| Compound | Space group | Case | Method | Remark | Result | expt. |
|---|---|---|---|---|---|---|
| VS | R-3m | - | PBE | - | volume 15.5 Å³/atom | VS (P63/mmc): volume 14.21 Å³/atom (diffraction) |
| CaLaAlO4 | I4mm | - | r2SCAN | - | heat of formation -3.53 eV atom⁻¹ | - |
| ordered Sr0.5Ca0.5Mg2Bi2 | P2/m | - | PBEsol | - | mass per unit volume 5.787 g/cm³; mean distance to the closest neighbouring atom 2.998 Å; unit-cell edge length a 7.745 Å; lattice parameter b 4.768 Å; unit-cell parameter c 8.242 Å; conventional-cell β 90.08 deg | - |
| α-Ca | - | - | MEAM (force field) | - | volume 43.4 Å³/atom | volume 43.34 Å³/atom (diffraction) |
| Sb2Te3 | Pnma | (100) biaxial strain, ε = +2% | PET-OMat-S+D3(BJ) (machine-learned potential) | - | total energy per atom referenced to zero strain 4.500 meV atom⁻¹; mean in-plane normal stress in the tension-positive convention 1.087 GPa | - |
| CuAlO2 | P3m1 | under 4 GPa pressure | PBE | - | unit-cell edge length a 3.040 Å; unit-cell parameter c 5.503 Å; mass per unit volume 4.619 g/cm³; mean distance to the closest neighbouring atom 1.828 Å; avg. NN distance at the Al site (4 neighbors) 1.813 Å | CuAlO2 (rhombohedral, R-3m) at ambient pressure: density 5.104 g/cm³ (X-ray) |
| Hf2CN | P4/mmm | - | PBEsol | - | theoretical energy band gap 0.00 eV | - |
| stannite Cu2ZnGeS4 | - | - | LDA | - | heat of formation -0.57 eV atom⁻¹ | - |
| ordered Sc0.4In0.2Al0.4N | R-3m | +1% uniaxial strain parallel to [0001] | MACE-MPA-0 (machine-learned potential) | - | total energy per atom referenced to zero strain 1.179 meV atom⁻¹; uniaxial tensile stress (negative in compression) 3.567 GPa | - |
| SrInAlO4 | R3m | on the lattice of CaInAlO4 | PBEsol | - | hole eff. mass (directional harmonic avg.) 5.896 m_0 | - |
| Pt7NiGeSi7 | Pm | -2.4% uniaxial strain parallel to [010] | PBE | - | volume 15.1 Å³/atom | - |
| Ag3Al | I4/mmm | - | PBEsol | - | DOS within ~0.2 eV of E_F 0.313 states/eV per atom; average v_F 10.50 10⁵ m/s | - |
| Na2CuClBr2 | P3m1 | - | PBE+D3(BJ) | - | theoretical energy band gap 1.58 eV | - |
| NaInO2 | R-3m | -2% uniaxial strain parallel to [11-20] | MACE-MPA-0 (machine-learned potential) | - | total energy per atom referenced to zero strain 2.841 meV atom⁻¹; uniaxial tensile stress (negative in compression) -3.577 GPa | - |
| HfWN2 | P-6m2 | +2.25% shear deformation between [0001] and [11-20] | PET-OMat-S (machine-learned potential) | - | total energy per atom referenced to zero strain 2.482 meV atom⁻¹; stress in shear 3.341 GPa | - |
| In2GaYN4 | Pm | +1% uniaxial strain parallel to [001] | LDA | - | theoretical energy band gap 0.59 eV | - |
| zinc-blende WC | - | - | PBE | - | heat of formation 0.47 eV atom⁻¹ | WC (P-6m2): formation enthalpy -38 kJ/mol (298 K) |
| ordered Cd0.5Zn0.5S0.5Se0.5 | P3m1 | - | PW91 | - | theoretical minimum direct band gap 0.794 eV | Cd0.5Zn0.5S0.5Se0.5 (wurtzite, P63mc): band gap 2.45 eV (film, 300 K, optical transmission) |
| rock-salt GeSe | - | - | LDA | - | Voigt–Reuss–Hill shear modulus 52.01 GPa; aggregate Young's modulus Y (VRH) 125.6 GPa; elastic stiffness coefficient c11 201.5 GPa; elastic stiffness coefficient c12 6.74 GPa; elastic stiffness coefficient c44 33.25 GPa; Poisson's ratio from the Hill-averaged bulk and shear moduli 0.208 | - |
| Ba2ScNbO6 | P4/mmm | under uniaxial strain of +1% in the [110] direction, other dimensions fixed | r2SCAN | - | total energy per atom referenced to zero strain 1.082 meV atom⁻¹; uniaxial tensile stress (negative in compression) 2.944 GPa | - |
| Ga2AlAs3 | P3m1 | (0001) biaxial strain, ε_∥ = +2.4%, ε_⊥ = 0 | GFN1-xTB (tight binding) | - | total energy per atom referenced to zero strain 10.67 meV atom⁻¹; mean in-plane normal stress in the tension-positive convention 2.937 GPa | - |
| BAlAsBi | P3m1 | - | LDA | without LO-TO splitting | top zone-centre optical mode 716 cm-1 | - |
| 3R-WS2 | - | - | HSE06@PBE | - | theoretical energy band gap 1.36 eV | optical gap 2.07 eV (3R) |
| C49 TiSi2 | Cmcm | +1.5% biaxial strain in the (010) plane | PBE | - | longest Si bond length in the first coordination shell 2.824 Å; perpendicular strain ε_⊥ along the (010) normal -0.921 % | - |